Simulation summary

At the PET-OMAD-S (machine-learned potential) level, NiRuHfSi₂ in I4̄m2 shows an elastic tensor component C44 of 89.82 GPa, a Poisson's ratio from the Hill-averaged bulk and shear moduli of 0.303, a longitudinal acoustic velocity (polycrystalline average) of 5.727 km s⁻¹, an isotropic aggregate VS of 3.043 km s⁻¹ and a θD from elastic constants of 418.6 K.

At the DFT-PBEsol level, rutile-type silicon dioxide shows an elastic tensor component C44 of 241.2 GPa, a highest Γ-point phonon frequency of the simulation cell of 926.2 cm⁻¹, a Poisson's ratio from the Hill-averaged bulk and shear moduli of 0.210, a longitudinal acoustic velocity (polycrystalline average) of 11.67 km s⁻¹, an isotropic aggregate VS of 7.074 km s⁻¹ and a θD from elastic constants of 1170 K. Measurements on it find a C44 of 252 GPa (stishovite (rutile structure), 298 K), a Poisson's ratio of 0.204 (ultrasonic sound velocities), a longitudinal speed of sound of 11.78 km/s (stishovite, polycrystal, 298 K, ultrasonic interferometry), a transverse speed of sound of 7.36 km/s (stishovite, 298 K, isotropic average from elastic moduli) and a Debye temperature of 1183 K (single crystal, from elastic constants, mean sound speed from measured single-crystal elastic constants).

At the DFT-r2SCAN level, fcc platinum shows an elastic tensor component C44 of 58.86 GPa, an orientationally averaged unscreened plasma frequency of 8.840 eV, a mean ρ0 × λ over crystal directions of 3.610 10⁻¹⁶ Ω m², a Poisson's ratio from the Hill-averaged bulk and shear moduli of 0.410, a longitudinal acoustic velocity (polycrystalline average) of 4.020 km s⁻¹ and an isotropic aggregate VS of 1.567 km s⁻¹. In the lab, it shows a C44 of 76.5 GPa (single crystal, 300 K), a plasma energy of 5.1 eV, a Poisson's ratio of 0.39 (298 K), a longitudinal speed of sound of 4.08 km/s (polycrystal) and a transverse speed of sound of 1730 m/s, or 1.73 km/s (293 K).

According to PET-OMAD-S (machine-learned potential), γ-CuTi-type AgTi has an elastic tensor component C44 of 59.89 GPa, a Poisson's ratio from the Hill-averaged bulk and shear moduli of 0.367, a longitudinal acoustic velocity (polycrystalline average) of 4.439 km s⁻¹, an isotropic aggregate VS of 2.033 km s⁻¹ and a θD from elastic constants of 267.8 K.

According to MACE-MPA-0 (machine-learned potential), MoVTa₂C₂ in P3m1 has an elastic tensor component C44 of 85.27 GPa, a Poisson's ratio from the Hill-averaged bulk and shear moduli of 0.318, a longitudinal acoustic velocity (polycrystalline average) of 6.182 km s⁻¹, an isotropic aggregate VS of 3.196 km s⁻¹ and a θD from elastic constants of 455.1 K.

At the PET-OMat-S (machine-learned potential) level, Al₅RhMo₂ in P4/mmm shows an elastic tensor component C44 of 70.98 GPa, a Poisson's ratio from the Hill-averaged bulk and shear moduli of 0.312, a longitudinal acoustic velocity (polycrystalline average) of 6.403 km s⁻¹, an isotropic aggregate VS of 3.348 km s⁻¹ and a θD from elastic constants of 451.0 K.

According to PBE+D3(BJ), 2H-tin(IV) sulfide (-0.75% isotropic strain within the (0001) plane) has an elastic tensor component C44 of 10.61 GPa, a strain energy of 1.297 meV/atom, an average in-plane normal stress (+ tensile, − compressive) of -1.135 GPa and a Poisson's ratio from the Hill-averaged bulk and shear moduli of 0.239.

According to PET-OMAD-S (machine-learned potential), In₂ScGaN₄ in R3̄m has an elastic tensor component C44 of 90.27 GPa, a Poisson's ratio from the Hill-averaged bulk and shear moduli of 0.283, a longitudinal acoustic velocity (polycrystalline average) of 6.578 km s⁻¹, an isotropic aggregate VS of 3.620 km s⁻¹ and a θD from elastic constants of 533.2 K.

According to PET-OMAD-S (machine-learned potential), TlRbO₂ in R3̄m has an elastic tensor component C44 of 29.36 GPa, a Poisson's ratio from the Hill-averaged bulk and shear moduli of 0.335, a longitudinal acoustic velocity (polycrystalline average) of 3.820 km s⁻¹, an isotropic aggregate VS of 1.902 km s⁻¹ and a θD from elastic constants of 249.0 K.

According to DFT-PBEsol, CaGaSiH in P3m1 (+1.5% biaxial strain in the (0001) plane) has an elastic tensor component C44 of 39.48 GPa, a strain energy of 3.962 meV/atom, a Poisson's ratio from the Hill-averaged bulk and shear moduli of 0.185, a longitudinal acoustic velocity (polycrystalline average) of 5.660 km s⁻¹, an isotropic aggregate VS of 3.519 km s⁻¹ and a θD from elastic constants of 451.4 K.

According to PET-OMAD-S (machine-learned potential), HfWMoC3 in P3m1 has an elastic tensor component C44 of 197.6 GPa, a Poisson's ratio from the Hill-averaged bulk and shear moduli of 0.286, a longitudinal acoustic velocity (polycrystalline average) of 6.176 km s⁻¹, an isotropic aggregate VS of 3.378 km s⁻¹ and a θD from elastic constants of 506.9 K.

According to PET-OMAD-S (machine-learned potential), HfAl3 in Fmmm has an elastic tensor component C44 of 86.62 GPa, a Poisson's ratio from the Hill-averaged bulk and shear moduli of 0.191, a longitudinal acoustic velocity (polycrystalline average) of 5.772 km s⁻¹, an isotropic aggregate VS of 3.566 km s⁻¹ and a θD from elastic constants of 455.9 K.

According to PBE+D3, RbN₂ in I4/mmm has an elastic tensor component C44 of 3.77 GPa.

At the PET-OMAD-S (machine-learned potential) level, Ca2NCl in R-3m shows an elastic tensor component C44 of 36.90 GPa, a Poisson's ratio from the Hill-averaged bulk and shear moduli of 0.229, a longitudinal acoustic velocity (polycrystalline average) of 6.316 km s⁻¹, an isotropic aggregate VS of 3.745 km s⁻¹ and a θD from elastic constants of 467.6 K.

At the DFT-PBEsol level, RuNbSi in F4̄3m shows an elastic tensor component C44 of 67.17 GPa, a Poisson's ratio from the Hill-averaged bulk and shear moduli of 0.373, a longitudinal acoustic velocity (polycrystalline average) of 6.089 km s⁻¹, an isotropic aggregate VS of 2.740 km s⁻¹ and a θD from elastic constants of 359.8 K.

At the PET-OMat-S (machine-learned potential) level, AlGa₂PSb₂ in I4̄m2 shows an elastic tensor component C44 of 40.29 GPa, a Poisson's ratio from the Hill-averaged bulk and shear moduli of 0.243, a Vickers hardness (empirical model) of 4.899 GPa, a longitudinal acoustic velocity (polycrystalline average) of 4.589 km s⁻¹, an isotropic aggregate VS of 2.673 km s⁻¹ and a θD from elastic constants of 294.7 K.

According to MACE-MPA-0 (machine-learned potential), AlCuCoTa in P4mm has an elastic tensor component C44 of 98.25 GPa, a Poisson's ratio from the Hill-averaged bulk and shear moduli of 0.308, a longitudinal acoustic velocity (polycrystalline average) of 5.291 km s⁻¹, an isotropic aggregate VS of 2.785 km s⁻¹ and a θD from elastic constants of 390.3 K.

According to PET-MAD-S 1.6 (machine-learned potential), TiWN in P4/nmm has an elastic tensor component C44 of 102.7 GPa, a Poisson's ratio from the Hill-averaged bulk and shear moduli of 0.299, a longitudinal acoustic velocity (polycrystalline average) of 5.566 km s⁻¹, an isotropic aggregate VS of 2.982 km s⁻¹ and a θD from elastic constants of 433.5 K.

At the MACE-MPA-0 (machine-learned potential) level, In2AlP2As in P3m1 shows an elastic tensor component C44 of 23.63 GPa, a Poisson's ratio from the Hill-averaged bulk and shear moduli of 0.319, a Vickers hardness (empirical model) of 4.220 GPa, a longitudinal acoustic velocity (polycrystalline average) of 4.961 km s⁻¹, an isotropic aggregate VS of 2.556 km s⁻¹ and a θD from elastic constants of 289.7 K.

According to PET-OMAD-S (machine-learned potential), NbTa₃C₄ in I4/mmm has an elastic tensor component C44 of 103.7 GPa, a Poisson's ratio from the Hill-averaged bulk and shear moduli of 0.286, a longitudinal acoustic velocity (polycrystalline average) of 6.197 km s⁻¹, an isotropic aggregate VS of 3.392 km s⁻¹ and a θD from elastic constants of 506.9 K.

According to DFT-PBEsol, xenotime-type lutetium orthoarsenate has an elastic tensor component C44 of 69.12 GPa, a highest Γ-point phonon frequency of the simulation cell of 867.4 cm⁻¹, a Poisson's ratio from the Hill-averaged bulk and shear moduli of 0.309, a longitudinal acoustic velocity (polycrystalline average) of 5.818 km s⁻¹, an isotropic aggregate VS of 3.058 km s⁻¹ and a θD from elastic constants of 436.8 K.

According to DFT-PBEsol, ZnHgSSe in R3m has an elastic tensor component C44 of 18.60 GPa, a Poisson's ratio from the Hill-averaged bulk and shear moduli of 0.350, a longitudinal acoustic velocity (polycrystalline average) of 3.614 km s⁻¹, an isotropic aggregate VS of 1.735 km s⁻¹ and a θD from elastic constants of 202.1 K.

According to SevenNet-0 (machine-learned potential), TaCo2Al in P4/mmm has an elastic tensor component C44 of 40.37 GPa, a Poisson's ratio from the Hill-averaged bulk and shear moduli of 0.407, a longitudinal acoustic velocity (polycrystalline average) of 4.761 km s⁻¹, an isotropic aggregate VS of 1.883 km s⁻¹ and a θD from elastic constants of 270.1 K.

At the PET-OMat-S (machine-learned potential) level, NiPtSi₄ in R3̄m shows an elastic tensor component C44 of 19.23 GPa, a Poisson's ratio from the Hill-averaged bulk and shear moduli of 0.431, a longitudinal acoustic velocity (polycrystalline average) of 4.899 km s⁻¹, an isotropic aggregate VS of 1.704 km s⁻¹ and a θD from elastic constants of 234.2 K.